Simulation summary

According to PET-OMat-S (machine-learned potential), NiAs-type IrSn (+1.6% biaxial strain in the (0001) plane) has an average volume per atom of 20.3 Å³/atom. Experiment gives unstrained IrSn (P63/mmc) a volume of 19.05 Å³/atom (diffraction).
At the DFT-PBEsol level, nickeline (NiAs) in P63/mmc shows an average volume per atom of 13.9 Å³/atom. Measurements on NiAs (P63/mmc) find a volume of 14.07 Å³/atom (diffraction).
At the DFT-PBEsol level, alpha-Ta2C in P-3m1 (at 9 GPa) shows an average volume per atom of 13.2 Å³/atom. Experiment gives Ta2C (P-3m1) at ambient pressure a volume of 13.77 Å³/atom (293 K, diffraction).
According to PET-OMAD-S (machine-learned potential), Cs2AgInCl6 double perovskite in Fm-3m has an average volume per atom of 28.0 Å³/atom. In the lab, it shows a volume of 28.68 Å³/atom (213 K, diffraction).
At the DFT-r2SCAN level, B2 GaRu in Pm-3m shows an average volume per atom of 13.5 Å³/atom. In experiments on GaRu (Pm-3m), the volume is 13.64 Å³/atom (diffraction).
At the DFT-PBEsol level, Cs4Cl3F in Pm-3m shows an average volume per atom of 38.4 Å³/atom.
At the PET-MAD-S 1.6 (machine-learned potential) level, PtAg3 in Pmmm shows an average volume per atom of 16.8 Å³/atom.
At the PET-OMat-S (machine-learned potential) level, half-Heusler LiMgP in F-43m shows an average volume per atom of 18.0 Å³/atom.
At the SCAN level, wurtzite CdTe shows an average volume per atom of 34.5 Å³/atom. Experiment gives CdTe (F-43m) a volume of 34.01 Å³/atom (diffraction).
At the EAM (force field) level, Nb in Im-3m (at 6 GPa) shows an average volume per atom of 17.5 Å³/atom. Experimentally, Nb (Im-3m) at ambient pressure has a volume of 17.98 Å³/atom (diffraction).
According to DFT-PBE, ordered HgSe0.75S0.25 in P-43m has an average volume per atom of 29.8 Å³/atom.
At the DFT (LDA) level, cubic BaCl2 in Fm-3m shows an average volume per atom of 30.3 Å³/atom. Experimentally, BaCl2 (Fm-3m) has a volume of 32.95 Å³/atom (diffraction).
At the DFT (LDA) level, LiNi2Sn in Fm-3m shows an average volume per atom of 12.6 Å³/atom. When it is measured, the volume is 13.25 Å³/atom (diffraction).
According to GFN1-xTB (tight binding), InAl2PAs2 in P3m1 (-0.75% uniaxial strain along [1-100]) has an average volume per atom of 23.1 Å³/atom.
According to DFT-r2SCAN, GaB2As2Sb in I-4m2 has an average volume per atom of 18.1 Å³/atom.
According to AM05, WMoCSi in P3m1 has an average volume per atom of 12.3 Å³/atom.
According to GFN1-xTB (tight binding), cubic AlP (at 8 GPa) has an average volume per atom of 19.6 Å³/atom.
At the rev-vdW-DF2 level, cubic GaSb shows an average volume per atom of 30.1 Å³/atom.
According to DFT-PBEsol, diamond cubic Si in Fd-3m has an average volume per atom of 20.0 Å³/atom. Experiment gives it a volume of 20.02 Å³/atom (298 K, diffraction).
At the DFT-PBEsol level, NaNSe3 in R-3c shows an average volume per atom of 25.8 Å³/atom.
At the vdW-DF-cx level, TaWC in P3m1 shows an average volume per atom of 13.0 Å³/atom.
At the PET-OMAD-S (machine-learned potential) level, rock-salt BaSe shows an average volume per atom of 35.3 Å³/atom. Experimentally, it has a volume of 35.94 Å³/atom (diffraction).
According to GFN1-xTB (tight binding), c-BAs (at 5 GPa) has an average volume per atom of 12.7 Å³/atom. Measurements on BAs (F-43m) at ambient pressure find a volume of 13.63 Å³/atom (diffraction).
At the PET-MAD-S 1.6 (machine-learned potential) level, hcp Re (at 10 GPa) shows an average volume per atom of 14.2 Å³/atom. When Re (P63/mmc) at ambient pressure is measured, the volume is 14.71 Å³/atom (diffraction).
At the SevenNet-0 (machine-learned potential) level, antifluorite Rb2S (+0.8% biaxial strain in the (001) plane) shows an average volume per atom of 40.6 Å³/atom. As measured, unstrained Rb2S (Fm-3m) has a volume of 37.31 Å³/atom (diffraction).
At the MS2 level, TaMo in Pm-3m shows an average volume per atom of 16.4 Å³/atom.
At the DFT-PBEsol level, AlSb in F-43m shows an average volume per atom of 29.3 Å³/atom. Experiment gives AlSb (F-43m) a volume of 28.86 Å³/atom (diffraction).
According to DFT-PBE, CaB6 in Pm-3m has an average volume per atom of 10.2 Å³/atom. Experimentally, CaB6 (Pm-3m) has a volume of 10.21 Å³/atom (diffraction).
At the PET-OMAD-S (machine-learned potential) level, PtS in P4_2/mmc (at 2.5 GPa) shows an average volume per atom of 17.9 Å³/atom. When PtS (P42/mmc) at ambient pressure is measured, the volume is 18.36 Å³/atom (diffraction).
At the optB88-vdW level, SrBi3 in Pm-3m shows an average volume per atom of 33.7 Å³/atom.
At the PET-OMat-S (machine-learned potential) level, AlB2-type TiB2 in P6/mmm (at 1.5 GPa) shows an average volume per atom of 8.5 Å³/atom. Experiment gives TiB2 (P6/mmm) at ambient pressure a volume of 8.55 Å³/atom (diffraction).
According to DFT (LDA), Ti3BPb in Pm-3m has an average volume per atom of 15.5 Å³/atom.